FeTeSe (Pmn2<sub>1</sub>) by PBEsol -> enthalpy of formation -0.34 eV/atom
Hf2ZrTi5N4 (Amm2) by PET-OMat-S (machine-learned potential) -> enthalpy of formation -1.32 eV/atom
SnTiBa<sub>2</sub>O<sub>6</sub> (Fm-3m) by PBE (remark: doubtful: it includes the strain energy of another functional's geometry) -> enthalpy of formation -2.61 eV/atom
Ca<sub>2</sub>BaF<sub>6</sub> (P-3m1) by PBEsol -> enthalpy of formation -3.89 eV/atom
ZrHfSi<sub>2</sub> (P2<sub>1</sub>/m) by WC (remark: doubtful: it includes the strain energy of another functional's geometry) -> enthalpy of formation -0.94 eV/atom
RhIrBa<sub>2</sub>Sr<sub>2</sub>O<sub>8</sub> (Amm2) by SCAN (remark: doubtful: it includes the strain energy of another functional's geometry) -> enthalpy of formation -2.20 eV/atom
MoTaSe<sub>4</sub> (Pmmn), sheet, 1-layer by MACE-MPA-0 (machine-learned potential) (remark: doubtful: it includes the strain energy of another functional's geometry) -> enthalpy of formation -0.75 eV/atom
Ni<sub>5</sub>Fe<sub>2</sub>Mn (Cmmm) by PBE (remark: doubtful: it includes the strain energy of another functional's geometry) -> enthalpy of formation -0.04 eV/atom
In<sub>3</sub>Al<sub>5</sub>O<sub>12</sub> (P1) by PBE+D3(BJ) (remark: doubtful: it includes the strain energy of another functional's geometry) -> enthalpy of formation -2.43 eV/atom
Sc<sub>3</sub>Y<sub>2</sub>N<sub>5</sub> (Immm) by PET-OMat-S (machine-learned potential) -> enthalpy of formation -1.85 eV/atom
GaAl<sub>3</sub>In<sub>4</sub>S<sub>3</sub>Se<sub>5</sub> (Pm) by PET-OMAD-S+D3(BJ) (machine-learned potential) -> enthalpy of formation -0.58 eV/atom
MoTiHf<sub>2</sub>Si<sub>8</sub> (P2) by PBEsol (remark: doubtful: it includes the strain energy of another functional's geometry) -> enthalpy of formation -0.59 eV/atom
FeB-type TiSi (Pnma) by LDA (remark: doubtful: it includes the strain energy of another functional's geometry) -> enthalpy of formation -0.84 eV/atom; vs measured: formation enthalpy -0.824 eV/atom
KAuCl4 (I4/mcm) by PET-OMAD-S+D3(BJ) (machine-learned potential) -> enthalpy of formation -0.99 eV/atom; vs measured: KAuCl4 (P21/c): formation enthalpy -609 kJ/mol (isoperibol solution calorimetry)
Zr<sub>2</sub>Hf<sub>3</sub>S<sub>10</sub> (C2/m) by r2SCAN+D3(BJ) -> enthalpy of formation -1.88 eV/atom
Si<sub>2</sub>GeSn (P3m1) by r2SCAN -> enthalpy of formation 0.13 eV/atom
Ga<sub>3</sub>SeS<sub>2</sub> (C2/m) by PBE+D3(BJ) -> enthalpy of formation -0.67 eV/atom
ErLaO<sub>3</sub> (P3m1) by MACE-MPA-0 (machine-learned potential) -> enthalpy of formation -3.62 eV/atom
NiCoSi<sub>4</sub> (P4/mmm) by PET-OMat-S (machine-learned potential) -> enthalpy of formation -0.43 eV/atom
Ga<sub>3</sub>ScO<sub>6</sub> (R3) by LDA (remark: doubtful: it includes the strain energy of another functional's geometry) -> enthalpy of formation -2.55 eV/atom
Al3Nb3N8 (Pm) by rev-vdW-DF2 -> enthalpy of formation -1.09 eV/atom
Mg2CdPr (Fm-3m) by PBE -> enthalpy of formation -0.16 eV/atom
Cd2Mn3Te5 (R3m) by PET-OMat-S (machine-learned potential) (remark: not the ground state) -> enthalpy of formation -0.24 eV/atom
Zn<sub>3</sub>Li (P6<sub>3</sub>/mmc) by PBEsol+D3(BJ) (remark: doubtful: it includes the strain energy of another functional's geometry) -> enthalpy of formation -0.16 eV/atom